Simulation summary

crystal; space group; system; observed; method; remark; computed E_gap [eV]
anatase TiO2; I41/amd; +2% uniaxial strain along [001], other dimensions held; unstrained TiO2 (anatase, I41/amd): band gap = 3.2 eV (bulk value); GW (G0W0@PBE); -; 3.70
BiSb3Se6; -; two-dimensional structure; -; PBE0@PBE; -; 1.65
Sb2AsPO10; C2; -1.5% strain applied along the [001] axis; -; DFT-PBE; -; 2.26
TlAl2CAs; P4mm; ε_biax = +2% in the (001) plane; -; DFT-PBE; doubtful: so small a gap may close between the k-points; 0.07
Hf4SSe5Te2; Pm; in the unit cell of Mo4SSe5Te2; -; DFT-PBE; -; 0.00
Al8C3Si3; Cm; -; -; DFT-PBE; -; 0.00
Sr2TiRuO6; I4/m; -; -; vdW-DF; -; 0.00
TiCrCo2Sb2; R3m; +0.5% uniaxial strain along [11-20]; -; vdW-DF; -; 0.00
KLaTiO4; P4/nmm; -; band gap = 4.09 eV (powder); DFT-PBEsol; -; 2.40
Al2AsSb; P-4m2; in the unit cell of Ga2AsSb; -; DFT-HSE06; -; 1.31
SnSe; Pnma; on the lattice of SnS; unstrained SnSe (orthorhombic, Pnma): band gap = 0.9 eV; PBE+rVV10L; -; 0.22
HfZr2O6; C2; -3% [001] uniaxial strain, lateral dimensions fixed; -; HSE06@PBE; -; 6.10
YAlO3; Pm-3m; on the lattice of LaAlO3; -; HSEsol; -; 4.15
rhombohedral LaAlO3; -; -; band gap = 5.6 eV (perovskite); PBE0; -; 6.07
In2GaBi3S9; -; two-dimensional structure; -; DFT-r2SCAN; -; 1.67
Ta2NbRu3; P4/mmm; +0.75% shear, axes [100] and [001]; -; revPBE; -; 0.00
Mg2Cd2Se3Te; Cm; ε_biax = +1.2% in the (001) plane; -; PBE+D3(BJ); -; 1.18
MgMn4S6; R-3; -3.6% biaxial strain in the (0001) plane; -; DFT-PBEsol; -; 0.00
NaCsSe; P4/nmm; -; -; DFT-HSE06; -; 2.25
Cd2Zn2Se3Te; Pmm2; +1.2% shear, axes [001] and [010]; -; HSE06@PBE; -; 1.13
TiSiO4; I-4; ε_biax = +1% in the (110) plane; -; DFT-HSE06; -; 5.66
LiCuS; P63/mmc; -; LiCuS (phase not stated): optical gap = 2.0 eV (indirect transition assumed, sputtered film, optical transmission and reflection); GW (G0W0@PBE); -; 1.30
InAlPAs; Pmm2; -; -; DFT-r2SCAN; -; 1.49
β-Si3N4; P63/m; -; Si3N4 (amorphous): band gap = 5.0 eV (298 K); mBJ; -; 5.79
Lu2ScInN4; I-4m2; -2.25% biaxial strain in the (110) plane, other dimensions held; -; DFT-PBE; -; 0.45
LiCuZr4Sb6; I-42m; -3% [110] uniaxial strain, lateral dimensions fixed; -; vdW-DF-cx; -; 0.00
HfNi2Si2; I4/mmm; ε_biax = +1.6% in the (001) plane; -; DFT-PBE; -; 0.00
HfCo6Ge6; P6/mmm; -; -; DFT (LDA); -; 0.00
Pb2HfTiO6; P4mm; -; -; B3LYP; -; 4.06
TiBiSc2O6; R3; -; -; DFT-PBEsol; doubtful: the gap is so narrow that the bands may be crossed or inverted; 0.04
BaSrSi4; I-4m2; ε_biax = -1.5% in the (001) plane; -; DFT-PBE; -; 0.00
Zr2CB; P4/mmm; in the unit cell of Zr2CN; -; revPBE; -; 0.00